rhombohedral silicon arsenide (#166); r²SCAN+D3(BJ); density 3.784 g/cm³; ⟨dNN⟩ 2.345 angstrom; mean bond length at the Si site for 4-fold coordination 2.358 angstrom; vs measured: SiAs (C2/m): density 3.76 g/cm³
monoclinic magnesium cadmium zinc selenide Mg₄CdZnSe₆ (#10); PBEsol; density 5.101 g/cm³; ⟨dNN⟩ 2.706 angstrom; lattice parameter a 6.693 angstrom; cell length b 3.861 angstrom; lattice parameter c 9.434 angstrom; conventional unit-cell parameter β 90.10 deg
hexagonal Ti₂RhPtPb₂ intermetallic (#187); PBEsol; density 12.61 g/cm³; ⟨dNN⟩ 2.704 angstrom; lattice parameter a 4.636 angstrom; lattice parameter c 5.718 angstrom; avg. NN distance at the Pb site (11 neighbors) 2.905 angstrom
monoclinic tungsten vanadium carbide W₂VC₃ (#8); r2SCAN; density 12.54 g/cm³; ⟨dNN⟩ 2.151 angstrom; lattice parameter a 7.477 angstrom; cell length b 2.892 angstrom; lattice parameter c 5.712 angstrom; conventional unit-cell parameter β 102.8 deg
tetragonal manganese tungsten silicide MnW₅Si₂ (#115); PBEsol; density 15.16 g/cm³; ⟨dNN⟩ 2.462 angstrom; lattice parameter a 4.880 angstrom; lattice parameter c 4.738 angstrom; mean bond length at the Mn site for 14-fold coordination 2.808 angstrom; mean bond length at the W site for 14-fold coordination 2.809 angstrom
triclinic ZnPSeS₂ (#2); HSE06+D3; density 3.756 g/cm³; ⟨dNN⟩ 2.158 angstrom; lattice parameter a 6.022 angstrom; cell length b 6.034 angstrom; lattice parameter c 7.444 angstrom; mean nearest-neighbour (NN) separation for sulfur 2.017 angstrom
tetragonal ordered TiNbSe₀.₇₅S₀.₂₅ (#107); r²SCAN+D3(BJ); density 6.449 g/cm³; ⟨dNN⟩ 2.604 angstrom; lattice parameter a 4.724 angstrom; lattice parameter c 19.20 angstrom; mean bond length at the Se site for 5-fold coordination 2.617 angstrom; mean bond length at the S site for 5-fold coordination 2.512 angstrom
rhombohedral zinc hafnium nitride ZnHfN₂ (#166); r2SCAN; density 10.18 g/cm³; ⟨dNN⟩ 2.210 angstrom; lattice parameter a 3.200 angstrom; lattice parameter c 15.00 angstrom; avg. NN distance at the Zn site (6 neighbors) 2.275 angstrom
Ca2ScTaO6 (R-3); r2SCAN; density 5.399 g/cm³; ⟨dNN⟩ 2.061 angstrom; lattice parameter a 5.602 angstrom; lattice parameter c 13.65 angstrom; avg. NN distance at the Sc site (6 neighbors) 2.090 angstrom
tetragonal Ba₂OPo (#129); r2SCAN; density 6.207 g/cm³; ⟨dNN⟩ 2.812 angstrom; lattice parameter a 5.125 angstrom; lattice parameter c 10.18 angstrom; average first-shell bond length around the Ba site 2.658 angstrom
orthorhombic ScZrRuCu intermetallic (#44); PBEsol; density 7.538 g/cm³; ⟨dNN⟩ 2.781 angstrom; mean bond length at the Cu site for 8-fold coordination 2.782 angstrom
MoSi2-type FeAl₂; r2SCAN; density 4.894 g/cm³; ⟨dNN⟩ 2.464 angstrom; lattice parameter a 2.966 angstrom; lattice parameter c 8.472 angstrom; avg. NN distance at the Fe site (14 neighbors) 2.676 angstrom; vs measured: a = 3.031, c = 8.496 Å (powder XRD)
hexagonal molybdenum phosphide (#194); r2SCAN; density 7.297 g/cm³; ⟨dNN⟩ 2.450 angstrom; lattice parameter a 3.237 angstrom; lattice parameter c 12.73 angstrom; avg. NN distance at the P site (6 neighbors) 2.455 angstrom; vs measured: MoP (P-6m2): density 7.34 g/cm³
cubic RbPN₂ (#227); HSE06; density 4.594 g/cm³; ⟨dNN⟩ 1.989 angstrom; lattice parameter a 7.475 angstrom; avg. NN distance at the Rb site (20 neighbors) 3.154 angstrom
monoclinic tungsten titanium nitride W₃TiN₄ (#6); r2SCAN; density 11.87 g/cm³; ⟨dNN⟩ 1.994 angstrom; lattice parameter a 5.500 angstrom; cell length b 3.040 angstrom; lattice parameter c 5.562 angstrom; conventional unit-cell parameter β 99.70 deg
tetragonal barium strontium indium nitride Ba₂SrInN (#123); r2SCAN; density 4.937 g/cm³; ⟨dNN⟩ 2.936 angstrom; lattice parameter c 5.216 angstrom; avg. NN distance at the N site (6 neighbors) 2.745 angstrom
monoclinic strontium metavanadate (#12); PBEsol; density 3.213 g/cm³; ⟨dNN⟩ 1.797 angstrom; lattice parameter a 11.15 angstrom; cell length b 3.684 angstrom; lattice parameter c 7.313 angstrom; conventional unit-cell parameter β 100.9 deg
rhombohedral Sc₃SbSe₂Te₄ (#160); r²SCAN+D3(BJ); density 5.353 g/cm³; ⟨dNN⟩ 2.812 angstrom; lattice parameter a 4.077 angstrom; lattice parameter c 59.79 angstrom; avg. NN distance at the Sc site (6 neighbors) 2.869 angstrom
CaPtBN (P4/nmm); PBEsol; density 8.078 g/cm³; ⟨dNN⟩ 1.841 angstrom; lattice parameter a 3.749 angstrom; lattice parameter c 7.606 angstrom; avg. NN distance at the Pt site (4 neighbors) 2.251 angstrom
cubic barium magnesium germanide BaMgGe (#216); r2SCAN; density 3.957 g/cm³; ⟨dNN⟩ 3.172 angstrom; mean bond length at the Mg site for 4-fold coordination 3.172 angstrom; mean bond length at the Ba site for 4-fold coordination 3.172 angstrom; vs measured: BaMgGe (anti-PbFCl type, P4/nmm): density 4.54 g/cm³ (directly measured density)
tetragonal CaIr₂SiSn (#107); r2SCAN; density 9.969 g/cm³; ⟨dNN⟩ 2.578 angstrom; lattice parameter a 4.198 angstrom; lattice parameter c 10.80 angstrom; avg. NN distance at the Sn site (5 neighbors) 2.657 angstrom
V3CrRu4 (Im-3m); PBEsol; density 9.668 g/cm³; ⟨dNN⟩ 2.571 angstrom; lattice parameter a 5.937 angstrom; mean bond length at the V site for 8-fold coordination 2.571 angstrom; mean bond length at the Cr site for 8-fold coordination 2.571 angstrom
hexagonal cesium zinc arsenide CsZnAs (#187); HSE06; density 4.864 g/cm³; ⟨dNN⟩ 2.927 angstrom; lattice parameter a 4.276 angstrom; lattice parameter c 5.891 angstrom; avg. NN distance at the Cs site (12 neighbors) 3.843 angstrom
orthorhombic NdSF (#67); PBEsol; density 6.298 g/cm³; ⟨dNN⟩ 2.610 angstrom; lattice parameter a 5.502 angstrom; cell length b 5.504 angstrom; lattice parameter c 6.802 angstrom; avg. NN distance at the S site (13 neighbors) 3.100 angstrom; vs measured: NdSF (tetragonal PbFCl type, P4/nmm): density 6.06 g/cm³ (X-ray density)